Within r2SCAN, Ti substituting for V in V4AlSe8 [F-43m] (1 in 8) is found to have a unit-cell parameter a of 10.29 Å and a mean distance between the dopant and its 9 nearest neighbours of 2.795 Å.
Within r2SCAN, Au substituting for Cu in Cu2CdGeTe4 [I-42m] (10% Au) is found to have a unit-cell parameter a of 6.203 Å, a c of 12.03 Å, a mean distance between the dopant and its 4 nearest neighbours of 2.718 Å and a per-atom volume change ΔV/V_0 of 0.974 %.
Ir replacing Sn in K2NiF4-type Ba2O4Sn (1 in 5) was studied in r2SCAN, where its unit-cell parameter a equals 4.145 Å, its c equals 13.26 Å, its mean distance between the dopant and its 6 nearest neighbours equals 2.039 Å and its per-atom volume change ΔV/V_0 equals -1.036 %.
Within r2SCAN, Pb substituting for Co in VCo3 [Pm-3m] (1 in 24) is found to have a unit-cell parameter a of 3.520 Å, a mean distance between the dopant and its 12 nearest neighbours of 2.615 Å and a per-atom volume change ΔV/V_0 of 3.868 %.
Within r2SCAN, Ag replacing Ni (site 3 of 4) in tetragonal Ga2Ni9Zn [P4/mmm] (1 in 36) is found to have a unit-cell parameter a of 3.561 Å, a c of 10.61 Å, a mean distance between the dopant and its 12 nearest neighbours of 2.585 Å and a per-atom volume change ΔV/V_0 of 1.335 %.
Ir replacing In in orthorhombic InS (1 in 16) was studied in PBEsol, where its unit-cell parameter a equals 3.954 Å, its lattice parameter b equals 11.11 Å, its c equals 3.969 Å, its mean distance between the dopant and its 4 nearest neighbours equals 2.367 Å and its per-atom volume change ΔV/V_0 equals -5.526 %.
Within HSE06, tetragonal ordered In0.4Ga0.4Al0.2As [I-4m2] is found to have a unit-cell parameter a of 4.133 Å, a c of 29.32 Å, a calculated density of 5.111 g/cm³, a mean NN distance of 2.506 Å and a smallest interatomic separation of 2.474 Å.
orthorhombic BHf2N [Cmcm] was studied in r2SCAN, where its unit-cell parameter a equals 3.336 Å, its lattice parameter b equals 18.52 Å, its c equals 3.179 Å, its calculated density equals 12.91 g/cm³, its mean NN distance equals 2.096 Å and its smallest interatomic separation equals 1.843 Å.
orthorhombic ordered In0.4Al0.6As0.6Sb0.4 [Imm2] was studied in r2SCAN, where its unit-cell parameter a equals 4.270 Å, its lattice parameter b equals 4.274 Å and its c equals 30.13 Å.
Within r2SCAN, hexagonal AsCs3 [P63cm] is found to have a unit-cell parameter a of 10.85 Å and a c of 11.25 Å. In the lab, it shows a = 10.783, c = 11.147 Å (single crystal, 293 K, single-crystal X-ray diffraction).
Within r2SCAN, Mo3Si5C8 [R3m] is found to have a unit-cell parameter a of 3.101 Å and a c of 65.10 Å.
Mg3Sc2SiO8 [Cm] was studied in HSE06, where its unit-cell parameter a equals 16.58 Å, its lattice parameter b equals 3.240 Å, its c equals 5.714 Å, its calculated density equals 3.471 g/cm³, its mean NN distance equals 1.887 Å and its β (conventional cell) equals 96.36 degrees.